Computed values

Crystal, Space group, System, Functional, Theoretical lowest direct bandgap [eV], expt.
Cl6GeRbSc, "P312, #149", "(10-10) in-plane biaxial strain of -2.25%, no out-of-plane cell relaxation", DSH, 6.222, -
AsGa2P, "P3m1, #156", -, DFT (LDA), 0.739, "GaP0.5As0.5 (alloy, F-43m): smallest direct gap = 2.04 eV (polycrystal, 1e+17 carriers per cm³, 300 K, electroreflectance)"
Ag2Cl3Rb, "Immm, #71", -, DFT (LDA), 1.984, -
Al2GaN3, "Imm2, #44", at 5 GPa, DFT-r2SCAN, 3.994, "Al2GaN3 (alloy, P63mc): band gap = 4.87 eV (film, optical transmittance and reflectance)"